Calculated properties

With PBE, we obtain for Al2 B1 In1 N4 in Cm a ρ$_{calc}$ of 4.625 g cm⁻³, a mean NN distance of 1.774 angstrom, a lattice parameter a of 11.15 angstrom, a lattice parameter b of 3.104 angstrom, a unit cell dimension c of 5.467 angstrom and a lattice angle β of the conventional cell of 116.6 degrees. With PET-OMat-S (machine-learned potential), we obtain for Al6 Se7 in P2$_1$/m a formation energy from the elements of -0.63 eV/atom. Calculations on GaAl3S6 in R3 with GW (G0W0 from PBE) yield a computed lowest direct bandgap of 3.137 eV. Calculations on t-hafnium(IV) oxide ((001) in-plane biaxial strain of -1%) with PET-OMAD-S (machine-learned potential) yield an E$_{strained}$ − E$_{unstrained}$ of 3.924 meV per atom and an average in-plane normal stress (+ tensile, − compressive) of -5.912 GPa. With PBEsol, we obtain for Al1 In2 N3 in Immm (lattice parameters set to Sc$_2$AlN$_3$ values) a mean NN distance of 2.105 angstrom and an average distance from the In site to its 6 nearest neighbors of 2.222 angstrom. With PBEsol, we obtain for C1 Cr1 N1 Ru1 in P6$_3$mc (at 7.5 GPa) an electronic DOS in a window of about ±0.2 eV centered on the Fermi energy of 0.650 states/eV per atom. Calculations on Cd1 Cl1 Ge1 P1 in P3m1 with LDA yield an electronic DOS in a window of about ±0.2 eV centered on the Fermi energy of 0.249 states/eV per atom. With vdW-DF-C09, we obtain for Fe1 Ga4 La2 Ni1 in Amm2 (+3.6% biaxial strain parallel to (001), zero out-of-plane strain) an electronic DOS in a window of about ±0.2 eV centered on the Fermi energy of 0.783 states/eV per atom, a spin polarization near the Fermi level of -6.51 % and a maximum atom-resolved spin moment of 2.129 Bohr magnetons. Calculations on ordered Sc$_{0.75}$Al$_{0.25}$N in Pmmm ((100) in-plane biaxial strain of +0.75%) with r2SCAN yield a maximum first-shell bond length around nitrogen of 2.280 angstrom and a (100) out-of-plane strain of -0.305 %. With PBEsol, we obtain for Ag4 P1 Sb1 Sr1 in R3m ((0001) in-plane biaxial strain of -1%) a lattice parameter a of 4.504 angstrom, a unit cell dimension c of 24.60 angstrom, a ρ$_{calc}$ of 7.747 g cm⁻³, a mean NN distance of 2.725 angstrom, a minimum first-shell distance around Sr of 3.155 angstrom and a maximum first-shell bond length around strontium of 3.851 angstrom. Calculations on KBiHfTiO6 in F-43m with WC yield a computed band gap of 1.23 eV. Calculations on Cr2 Cs4 S5 in Cm with LDA (remark: doubtful: it includes the strain energy of another functional's geometry) yield a formation energy from the elements of -0.86 eV/atom. With optB88-vdW, we obtain for ordered GeS$_{0.25}$Se$_{0.25}$Te$_{0.5}$ in Pm ((001) in-plane biaxial strain of -2.4%) an E$_{strained}$ − E$_{unstrained}$ of 8.721 meV per atom and an average in-plane normal stress (+ tensile, − compressive) of -2.102 GPa. Calculations on a free-standing 2D crystal of Sb$_2$Se$_3$ (diantimony triselenide) with r²SCAN+D4 yield an IP of 5.58 eV. With r²SCAN+rVV10, we obtain for Ga2 N3 Y1 in P$\bar{3}$m1 a m$_e$* of 0.31 m_0. With PW91, we obtain for face-centered cubic cobalt metal an average volume per atom of 11.0 Å³/atom. Measurements on it find a volume of 11.13 Å³/atom (291 K, diffraction). Calculations on Co1 Fe2 Mn1 in C2/m (uniaxial strain ε = -3.6% along [100]) with PBE yield a net spin moment of 2.03 μB per atom. Calculations on Ca1 I6 Pb2 in P3m1 with LDA yield a formation energy from the elements of -1.40 eV/atom. Calculations on B1 Ga1 P2 in P3m1 ((0001) in-plane biaxial strain of -1%) with PBEsol yield a frequency of the lowest Γ-point optical mode (negative values denote imaginary frequencies) of 113.3 cm⁻¹. With PBEsol, we obtain for In1 K1 O6 Sn2 in P4/mmm a formation energy from the elements of -1.46 eV/atom. Calculations on TiCrAlC in P-3m1 (-2% biaxial strain in the (0001) plane) with PBEsol yield an electronic DOS in a window of about ±0.2 eV centered on the Fermi energy of 0.495 states/eV per atom. Calculations on chalcopyrite CuBS$_2$ with PBEsol yield a computed lowest direct bandgap of 1.673 eV. Measurements on CuBS2 (I-42d) find an optical gap of 3.61 eV (at an unstated temperature, by diffuse reflectance, on a powder). With MACE-MPA-0 (machine-learned potential), we obtain for ordered Cd$_{0.5}$Hg$_{0.5}$S$_{0.5}$Se$_{0.5}$ in P3m1 (+2% biaxial strain parallel to (0001), zero out-of-plane strain) a frequency of the lowest Γ-point optical mode (negative values denote imaginary frequencies) of 32.76 cm⁻¹. Calculations on O6 Te1 W1 in P4mm with HSE06 yield a computed lowest direct bandgap of 2.630 eV. With AM05, we obtain for alpha-CsCl in Pm-3m (-1.5% biaxial strain in the (001) plane) an E$_{strained}$ − E$_{unstrained}$ of 2.014 meV per atom and an average in-plane normal stress (+ tensile, − compressive) of -0.636 GPa. Calculations on B1 Re1 Ta1 in Fmmm with r2SCAN yield a computed band gap of 0.00 eV. Calculations on MgO (magnesium monoxide) in Pm$\bar{3}$n with HSE06@PBE yield a computed band gap of 4.45 eV. When MgO (Fm-3m) is measured, the band gap is 7.77 eV. Calculations on ordered CuAlSe$_{1.5}$Te$_{0.5}$ in C2 with PBE yield a computed band gap of 0.80 eV. Calculations on Hf1 N6 Zr5 in C2/m (+1.5% uniaxial deformation along [010], cell otherwise fixed) with PBEsol yield a mean NN distance of 2.258 angstrom, a minimum first-shell distance around Zr of 2.270 angstrom and a maximum first-shell bond length around zirconium of 2.321 angstrom. With PBE, we obtain for Mo1 Pb2 in P6$_4$22 (uniaxial strain ε = -0.75% along [1$\bar{1}$00]) an average volume per atom of 22.5 Å³/atom. Calculations on B2 ZrPt with r²SCAN+rVV10 yield an average volume per atom of 18.5 Å³/atom. Measurements on it find a volume of 18.13 Å³/atom (diffraction). Calculations on Mg2TiSiO6 in R3 (+1.2% uniaxial strain along [11-20]) with PBEsol (remark: doubtful) yield a m$_e$* of 4.26 m_0.